[PET-OMat-S (machine-learned potential)] Pb2Hf2ZrO8 [C2/m], at 20 GPa: volume = 13.7 Å³ per atom
[LDA] CoF2 [Pa-3], spins parallel: volume = 9.7 Å³ per atom; vs lab value: CoF2 (P42/mnm): volume = 11.69 Å³/atom (diffraction)
[HSE] TaCo3 [Pmmn]: volume = 12.9 Å³ per atom; vs lab value: TaCo3 (Pm-3m): volume = 12.36 Å³/atom (diffraction)
[r2SCAN+D3(BJ)] C14H14B2N2O12Pt [P-1], at 6 GPa: volume = 8.0 Å³ per atom; vs lab value: C14H14B2N2O12Pt (P-1) at ambient pressure: volume = 10.03 Å³/atom (173 K, diffraction)